First-principles data

Within r²SCAN, the (110) facet of cubic LiAlSi (F$\bar{4}$3m, cubic) (remark: on (110), next to Al and Si) is found to have an energy barrier for H$_{2}$ dissociation from the molecularly adsorbed state (r²SCAN) of 0.69 eV, an energy barrier for dissociating gaseous H$_{2}$ on the surface (r²SCAN) of 0.619 eV and a transition-state energy E$_{TS}$ for dissociative adsorption of H$_{2}$ (r²SCAN) of 0.62 eV.
Within r2SCAN+rVV10, the (041) facet of orthorhombic ZrNb$_{2}$C (Cmmm, orthorhombic) is found to have a work function of 3.24 eV.
Within HSE, cubic InGa$_{3}$As$_{4}$ (P$\bar{4}$3m, cubic) is found to have a theoretical energy gap of 1.00 eV. In the lab, In0.25Ga0.75As (alloy, F-43m) shows a band gap of 1.18 eV (film, strained on GaAs, optical measurement).
Within r2SCAN+rVV10, at 300 K with vibrations, SbSiTe3 (R-3) is found to have a r2SCAN volume at room temperature including vibrational effects of 32.78 Å^3/atom.
Within r²SCAN, hexagonal Ni$_{7}$P$_{4}$ (P$\bar{6}$m2, hexagonal) is found to have a mean atomic volume of 11.8 Å^3/atom.
Within r2SCAN+rVV10, tetragonal Ga$_{2}$BiSb (I$\bar{4}$2d, tetragonal) is found to have a mean atomic volume of 29.9 Å^3/atom.
Within r2SCAN+rVV10, without spin-orbit coupling, averaged at 300 K, over all directions, orthorhombic HoCrO$_{3}$ (Pnma, orthorhombic) is found to have a mean hole effective mass m$_{h}$* of 4.51 m0.
Within r²SCAN, the (100) facet of orthorhombic Ti$_{6}$InBi (Amm2, orthorhombic) is found to have a specific surface energy of 1.44 J/m2.
The (001) surface of La7Ta3W4O30 (P-1) was studied in band alignment in G0W0 (on r2SCAN's bands), where its ionization energy (G0W0) equals 8.19 eV, its EA (G0W0) equals 2.77 eV, its G0W0 driving force for photocatalytic hydrogen evolution at pH 7 equals 1.26 eV, its E(O2/H2O) − E$_{VBM}$ (G0W0, pH 7) equals 2.93 eV and its min(HER margin, OER margin) at pH = 7 (G0W0, lowest-energy facet) equals 1.26 eV.
Within r²SCAN, interstitial F in monoclinic Dy2O3 (C2/m) (remark: with the framework broken) is found to have a single-atom fluorine binding energy in the host of 1.33 eV.
Within GGA-PBEsol, tetragonal Hf$_{2}$Zr$_{8}$ZnSb$_{5}$ (I422, tetragonal) is found to have a ΔH$_{f}$ of -0.70 eV atom⁻¹.
Within r²SCAN, the (0001) surface of VFe3Al2 (P-3m1) (another cut) is found to have a specific surface energy of 2.33 J/m2.
monoclinic YNb$_{2}$O$_{6}$ (C2/m, monoclinic) was studied in r²SCAN, where its mean atomic volume equals 13.6 Å^3/atom.
Within r2SCAN+U, BaMn23F48 (P1) is found to have a theoretical density of 4.05 g/cm³ and a ΔE vs. competing phases of 14 meV per atom.
Within B3LYP, rhombohedral Au$_{31}$GaS$_{16}$ (R$\bar{3}$m, rhombohedral) (no spin) is found to have a mean atomic volume of 26.7 Å^3/atom.
orthorhombic CuHg$_{2}$BS$_{4}$ (Pmn2$_{1}$, orthorhombic) was studied in HSE, where its theoretical energy gap equals 1.47 eV.
NiGeF6 (R-3) was studied in r²SCAN, where its maximum magnetic moment on an individual atom equals 1.74 μ_B, its saturation magnetic polarisation J$_{s}$ equals 0.00 T and its energetic preference for ferromagnetism over the lowest-lying alternative ordering equals -1 meV per magnetic atom.
Within r²SCAN, the (111) facet of monoclinic CaAu$_{6}$ (C2/c, monoclinic) is found to have a specific surface energy of 0.90 J/m2.
Within r²SCAN, Sr23GeNb4O32 (Cm) is found to have a theoretical density of 4.73 g/cm³, a ΔE vs. competing phases of 68 meV per atom and an atomisation energy per atom of 5.64 eV atom⁻¹.
Within r²SCAN, tetragonal Sr$_{16}$Y$_{7}$InTa$_{8}$O$_{48}$ (I4/m, tetragonal) is found to have a ΔH$_{f}$ of -3.40 eV atom⁻¹.
Within r2SCAN+rVV10, monoclinic ZnIn$_{2}$TeS$_{3}$ (Pm, monoclinic) (orbitals: In S Te Zn) is found to have an energy per unit area required to peel a layer from the bulk of 16.8 meV/Å^2, an In s-orbital character of the VBM in the freestanding monolayer of 0.00 %, a proportion of indium p states at the top of the valence band of a free-standing single layer of 3 %, a S s-orbital character of the VBM in the freestanding monolayer of 0.00 %, a proportion of sulfur p states at the top of the valence band of a free-standing single layer of 1 % and a Te s-orbital character of the VBM in the freestanding monolayer of 0.00 %.
orthorhombic AgInTeS (I2$_{1}$2$_{1}$2$_{1}$, orthorhombic) was studied in r2SCAN+rVV10, where its net magnetization equals 0.00 Bohr magnetons per atom.
Within HSE, orthorhombic BaYAgSe$_{3}$ (Cmcm, orthorhombic) is found to have a theoretical minimum direct energy gap of 2.39 eV.
Within r²SCAN, Pd3Te4 (C2/m) is found to have a net magnetization of 0.00 Bohr magnetons per atom.
Within GGA-PBEsol, double perovskite La$_{2}$MgIrO$_{6}$ is found to have a ΔH$_{f}$ of -2.59 eV atom⁻¹.
Within r²SCAN, TbMn4Si2 (P42/mnm) (remark: 4f moments left out) is found to have a net magnetization of 0.00 Bohr magnetons per atom.
Within HSE, Magnéli phase V$_{6}$O$_{11}$ is found to have a theoretical minimum direct energy gap of 1.25 eV, a theoretical density of 4.69 g/cm³ and a ΔE vs. competing phases of 21 meV per atom.
Tb2RuGe2 (C2/m) was studied in r²SCAN, where its theoretical density equals 9.04 g/cm³, its ΔE vs. competing phases equals 10 meV per atom and its N(E$_{F}$) equals 0.55 per eV per atom.
Within r²SCAN, tetragonal YNbGe (P4/nmm, tetragonal) is found to have a shear modulus of 56 GPa and a Young's modulus of 143 GPa.
Within r²SCAN, TbPt2Be2 (P4/nmm) is found to have a shear modulus of 31 GPa and a Young's modulus of 87 GPa.
Within G0W0 with spin-orbit coupling, rhombohedral BiGaO$_{3}$ (R3c, rhombohedral) is found to have a theoretical energy gap of 4.02 eV.
tetragonal YPd$_{2}$Si$_{2}$ (I4/mmm, tetragonal) was studied in r2SCAN+rVV10, where its theoretical energy gap equals 0.00 eV. Experimentally, YPd2Si2 (I4/mmm) has a band gap of 0 eV (a metal, no gap).